Computed values

1. CaYZn (space group I4mm): DFT (r2SCAN) volume 28 A^3/atom
2. BaSrMgWO₆ (space group F4̄3m), at 2.5 GPa: DFT (r2SCAN) volume 13 A^3/atom
3. Pd₂PtCu (space group P4/mmm): r2SCAN+rVV10 volume 14 A^3/atom
4. Ti4W (space group R-3m): DFT (LDA) volume 16 A^3/atom
5. Pb3Sn2HgTe6 (space group C2/m): MACE-MPA-0 (machine-learned potential) volume 33 A^3/atom
6. YIrSi₃ (space group I4mm): DFT-PBEsol volume 17 A^3/atom
7. AgInTe2 (space group R3m): PET-MAD-S 1.6 (machine-learned potential) volume 34 A^3/atom; vs experiment: AgInTe2 (I-42d): volume 33.02 Å³/atom (diffraction)
8. Pd4Se7S (space group P3m1): rVV10 volume 21 A^3/atom